BiIn4 (P-3m1, trigonal), under uniaxial strain of -0.8% in the [1-100] direction by DFT-LDA → atomic volume 26.3 Å³/atom
AlBN2 (Cm, monoclinic), under biaxial strain of -0.5% in the (010) plane by HSE12 → calculated E_g^dir 4.441 eV
Ga2RuHf3 (P4/mmm, tetragonal) by DFT (PBEsol) (remark: without LO-TO splitting) → highest-frequency Γ mode without LO–TO splitting 183 cm^-1
Pb2AuNi (P-3m1, trigonal), under biaxial strain of -1.2% in the (10-10) plane by N12-SX → calculated band gap 0.00 eV
ordered YTe0.5Se0.5 (P4mm, tetragonal) by optB88-vdW → electronic DOS in a window of about ±0.2 eV centered on the Fermi energy 0.492 states/eV per atom, mean carrier speed at the Fermi energy 5.188 10⁵ m/s
ScYCSe (P63mc, hexagonal) by PET-MAD-S 1.6 (machine-learned potential) → atomic volume 18.3 Å³/atom
Ga3AlN2Sb2 (Cmm2), on the lattice of Ga3AlN2As2 by MGGAC → calculated band gap 0.00 eV
ordered Cs0.25Rb0.25K0.5CdAs (C2/m, monoclinic), under uniaxial strain of +2.4% in the [001] direction by DFT (PBEsol) → energy relative to the unstrained structure 2.677 meV/atom, σ (uniaxial, tension positive) 1.356 GPa
ordered Mg0.5Cd0.5SiP2 (I-4, tetragonal) by r2SCAN meta-GGA → atomic volume 21.0 Å³/atom
silicon (Si) (P21/m, monoclinic), 4 GPa by r2SCAN meta-GGA → atomic volume 19.9 Å³/atom; vs experiment: Si (Fd-3m) at ambient pressure: volume = 20.02 Å³/atom (298 K, diffraction)
CuNiGaAl (P4mm) by SevenNet-l3i5 (machine-learned potential) (remark: doubtful: it relaxed to a cell whose proportions differ from the given one's by over 8%) → elastic constant C44 26.81 GPa, VRH Poisson's ratio 0.405, longitudinal wave velocity of the polycrystalline aggregate 4.924 km/s, polycrystalline shear wave velocity 1.966 km/s, Debye temperature from elastic constants 282.1 K
SnInTlHgBr4 (Cm, monoclinic) by HSEsol → calculated E_g^dir 1.983 eV, harmonic average of the effective mass of holes over crystal directions 0.455 mₑ
ScRbTe2 (P-3m1, trigonal) by DFT (PBEsol) → atomic volume 33.1 Å³/atom
Ti2Hf2O (P-3m1, trigonal) by MACE-MPA-0 (machine-learned potential) → minimum optical phonon frequency ω_min at the Γ point (imaginary modes negative) 60.33 cm^-1
TaMoVCrC2 (P4mm), +1% uniaxial strain along [110] by DFT (PBEsol) → electronic DOS in a window of about ±0.2 eV centered on the Fermi energy 0.521 states/eV per atom, energy relative to the unstrained structure 1.978 meV/atom, σ (uniaxial, tension positive) 5.740 GPa
TiZrW2N4 (Amm2), on the lattice of TiNbW2N4 by DFT (PBEsol) → electronic DOS in a window of about ±0.2 eV centered on the Fermi energy 0.180 states/eV per atom
CoNiGa2 (P4/mmm) by r2SCAN meta-GGA → crystallographic density D_x 8.986 g/cm³, mean nearest-neighbour distance 2.490 angstrom, unit-cell edge length a 4.019 angstrom, unit-cell parameter c 2.941 angstrom, average Ga-site bond length (8 nearest neighbors) 2.490 angstrom
Pt2WS2Se4 (P3m1, trigonal) by rVV10 → elastic constant C44 17.95 GPa, VRH Poisson's ratio 0.266
ordered Si0.5Ge0.125Sn0.375 (R3, rhombohedral) by MACE-MPA-0 (machine-learned potential) → elastic constant C44 19.23 GPa, VRH Poisson's ratio 0.356, Vickers hardness H_V from an empirical formula 2.255 GPa, longitudinal wave velocity of the polycrystalline aggregate 3.756 km/s, polycrystalline shear wave velocity 1.776 km/s, Debye temperature from elastic constants 207.1 K
BaSbAsO6 (P312) by DFT-LDA (remark: without LO-TO splitting) → highest-frequency Γ mode without LO–TO splitting 690 cm^-1
Cu2InGaS4 (I-4) by r2SCAN+D3(BJ) → calculated E_g^dir 0.811 eV
YHBr2 (P63/mmc), +2.4% biaxial strain in the (0001) plane by DFT-LDA (remark: without LO-TO splitting) → highest-frequency Γ mode without LO–TO splitting 1089 cm^-1
Pb3SSe2 (P-3m1, trigonal) by WC → atomic volume 27.4 Å³/atom
lithium fluorosulfonate (LiSO3F) (C2/m, monoclinic), under biaxial strain of -0.75% in the (001) plane by CHGNet 0.3.0+D3(BJ) (machine-learned potential) (remark: without LO-TO splitting) → highest-frequency Γ mode without LO–TO splitting 1251 cm^-1
Cu3Ni (P4/mmm, tetragonal) by HSE06 hybrid DFT (remark: doubtful: it includes the strain energy of another functional's geometry) → heat of formation 0.08 eV/atom
A15 SnMo3 (Pm-3n, cubic), under biaxial strain of -3% in the (001) plane by DFT (PBEsol) → electronic DOS in a window of about ±0.2 eV centered on the Fermi energy 0.581 states/eV per atom, energy relative to the unstrained structure 47.66 meV/atom, average of the two in-plane principal stresses (tension taken as positive) -16.57 GPa
ordered Hf2In0.5Al0.5 (P-6m2, hexagonal) by HSE06 hybrid DFT → calculated band gap 0.00 eV
Cu4AgRh (P4/mmm, tetragonal) by HSE06 hybrid DFT → atomic volume 13.2 Å³/atom
Ba2HFCl2 (P-4m2, tetragonal) by optB88-vdW → elastic constant C33 62.81 GPa, elastic constant C44 18.61 GPa, VRH Poisson's ratio 0.303, longitudinal wave velocity of the polycrystalline aggregate 4.068 km/s, polycrystalline shear wave velocity 2.162 km/s, Debye temperature from elastic constants 251.8 K
galena (lead sulfide) (Fm-3m, cubic) by WC → calculated E_g^dir 0.293 eV; vs experiment: smallest direct gap = 0.41 eV (rocksalt, 300 K)
Zr4TaAl (Amm2) by HSE06 hybrid DFT → bulk modulus K 108 GPa
NiHf (P4/nmm, tetragonal) by SOGGA (remark: without LO-TO splitting) → highest-frequency Γ mode without LO–TO splitting 184 cm^-1